Computed values

| formula | space group | case | theory | remark | result | measured |
|---|---|---|---|---|---|---|
| MnZr3O8 | R-3m | keeping the MnRh3O8 lattice | rev-vdW-DF2 | - | largest local magnetic moment (spin contribution) 2.637 μ_B; optical transition energy (median) 6.612 eV | - |
| WMo2NbSe8 | P3m1 | - | rVV10 | - | elastic constant C33 56.48 GPa; elastic constant C44 12.04 GPa; Poisson's ratio (Voigt–Reuss–Hill average) 0.257 | - |
| IrGa4Al | I4/mcm | - | PBEsol | - | elastic constant C33 237.2 GPa; elastic constant C44 15.89 GPa; Poisson's ratio (Voigt–Reuss–Hill average) 0.363; isotropic aggregate VP 4.293 km s⁻¹; polycrystalline shear wave velocity 1.992 km s⁻¹; Debye characteristic temperature from elastic data 262.9 K | - |
| YHg2Al2 | I4/mmm | - | HSE06 | - | volume per atom 21.4 Å^3/atom | - |
| MgCoPb | P4/nmm | - | r2SCAN | - | compression modulus 72 GPa | - |
| Ta3Mn2Ag | P4/mmm | - | rev-vdW-DF2 | - | N(E) within ~0.2 eV of EF 0.680 states/eV per atom | - |
| CsMg2Cd2As3 | Pmmm | - | PET-MAD-S 1.6 (machine-learned potential) | - | compression modulus 32 GPa | - |
| LaPt2Zn2 | P4/mmm | - | PBEsol | - | compression modulus 124 GPa | - |
| CrTl | Fd-3m | - | HISS | - | computed band-gap energy 0.00 eV | - |
| CuZnScSe3 | Cm | - | r2SCAN | - | Sc-site bond length averaged over the 4 nearest neighbours 2.583 Å | - |
| Ca2Li4Zn3Ga | P-4m2 | - | PBEsol | doubtful | N(E) within ~0.2 eV of EF 0.532 states/eV per atom | - |
| O2BrF | Cc | - | HSE06+D3 | - | ρ 3.135 g cm⁻³; nearest-neighbor distance averaged over all atoms 1.649 Å; lattice angle β of the conventional cell 118.3 °; Br-site bond length averaged over the 2 nearest neighbours 1.593 Å | - |
| EuMg2Ag4 | I4/mmm | - | WC | - | magnetic moment 1.00 μB per atom | - |
| Mg3AsCl3 | Pm | - | PBEsol | - | compression modulus 17 GPa | - |
| BeCu2SiS4 | I-4 | - | HSE06 | - | ρ 3.616 g cm⁻³; nearest-neighbor distance averaged over all atoms 2.167 Å | - |
| tetragonal indium monotelluride | - | - | HSE06 | - | computed band-gap energy 0.33 eV | band gap = 0.4 eV (tetragonal TlSe-type, 77 K, scanning tunnelling spectroscopy) |
| AgAuSrO2 | C2/c | - | r2SCAN | - | Sr-site bond length averaged over the 4 nearest neighbours 2.482 Å | - |
| GaBi5 | C2/c | under 6 GPa pressure | rev-vdW-DF2 | - | a 9.814 Å; lattice parameter b 12.38 Å; length of lattice vector c 6.321 Å; ρ 11.23 g cm⁻³; nearest-neighbor distance averaged over all atoms 3.079 Å | - |
| B19 VPt | Pmma | - | MEAM (force field) | - | volume per atom 14.0 Å^3/atom | VPt (P4/mmm): volume = 14.08 Å³/atom (diffraction) |
| MgO (magnesium oxide) | P3m1 | keeping the ZnO lattice | HSE06+BSE | - | reflectivity at 589 nm 7.861 %; 589 nm refractive index 1.779 | unstrained MgO (Fm-3m): refractive index = 1.736 (visible spectrum) |
| full-Heusler ZrCo2Ga | Fm-3m | - | r2SCAN | - | computed band-gap energy 0.00 eV | - |
| Pb2SrCaS4 | P2/m | - | PET-MAD-S 1.6 (machine-learned potential) | - | Voigt–Reuss–Hill shear modulus 33.14 GPa; VRH Young's modulus 82.71 GPa; Poisson's ratio (Voigt–Reuss–Hill average) 0.248; isotropic aggregate VP 4.316 km s⁻¹; polycrystalline shear wave velocity 2.499 km s⁻¹; Debye characteristic temperature from elastic data 278.0 K | - |
| CaSbS3 | R-3 | - | LDA | - | electron effective mass 0.84 m_0 | - |
| GaAl3AsSb3 | P3m1 | (10-10) biaxial strain, ε = +1% | PBEsol | - | length of lattice vector c 14.20 Å; ρ 4.374 g cm⁻³; nearest-neighbor distance averaged over all atoms 2.596 Å; minimum distance from Sb to its nearest neighbors 2.641 Å; longest Sb bond length in the first coordination shell 2.691 Å; εzz (z normal to the (10-10) plane) -0.673 % | - |